First-principles data

Task: estimate the DFT-r2SCAN result for Al4NP2As (Amm2).
Answer: density ρ 2.964 g/cm3, mean distance to the closest neighbouring atom 2.155 angstrom, unit-cell parameter a 3.706 angstrom, unit-cell edge length b 7.466 angstrom, cell length c 10.48 angstrom and average distance from the Al site to its first coordination shell 2.234 angstrom

Task: estimate the DFT-r2SCAN result for Ba2AgO4 (I4/mmm).
Answer: ΔHf -1.8 eV/atom

Q: What does RPA@r²SCAN give for IrPtCuAl (F-43m)?
A: The ΔHf is -0.6 eV/atom.

Task: estimate the DFT-PBEsol result for TaHfCN (R3m).
Answer: c-axis ρe-ph at 300 K 23.90 uOhm cm, total EPC strength λ 0.652 and electron mean free path at 300 K 5.260 nm

Task: estimate the mBEEF result for GaAlBi2 (R3m).
Answer: density of states within about 0.2 eV of the Fermi energy 0.036 states/eV per atom

Task: estimate the DFT-HSE06 result for MgZnO2 (Pmmn) (+3% biaxial strain in the (100) plane).
Answer: computed energy band gap 3.9 eV
As measured, MgZnO2 (alloy, P63mc) has a band gap of 4.5 eV (film).

Task: estimate the DFT-HSE06 result for hexagonal La2O3 (P-3m1).
Answer: computed minimum direct band gap 5.447 eV
In experiments on La2O3 (C-form, Ia-3), the optical gap is 5.6 eV (film, onset of strong absorption, UV absorption edge).

Q: What does DFT-r2SCAN give for CsCuC2 (P42/mmc) (+1.5% uniaxial strain along [110], other dimensions held)?
A: The computed energy band gap is 1.9 eV.

Q: What does DFT-PBEsol give for Cd2MgBeS2Se2 (Pm)?
A: The directionally averaged hole effective mass (harmonic mean) is 0.437 m0, the Voigt–Reuss–Hill shear modulus is 20.72 GPa, the Hill-averaged Young's modulus is 55.66 GPa, the highest Gamma-point phonon wavenumber of the calculated cell is 532.0 cm-1, the enthalpy of mixing ΔH_mix from the Pmn21 end members CdBeSSe and CdMgSSe is 18.00 meV/atom and the ν_VRH is 0.343.

Task: estimate the DFT (LDA) result for AgHgSc2Au4Si4 (Imm2).
Answer: density of states within about 0.4 eV of the Fermi energy 0.351 states/eV per atom

Task: estimate the PBEsol0 result for CdInPS (R3m) (+2.4% uniaxial strain along [0001], other dimensions held).
Answer: computed minimum direct band gap 1.898 eV

Task: estimate the DFT-r2SCAN result for KAuSe (Cmcm).
Answer: density ρ 5.803 g/cm3, mean distance to the closest neighbouring atom 2.730 angstrom, unit-cell parameter a 6.514 angstrom, unit-cell edge length b 8.125 angstrom, cell length c 6.813 angstrom and average distance from the K site to its 13 nearest neighbors 3.662 angstrom
In experiments on KAuSe (Cmcm), a = 6.494, b = 8.107, c = 6.672 Å (diffraction, on the paper's own axes).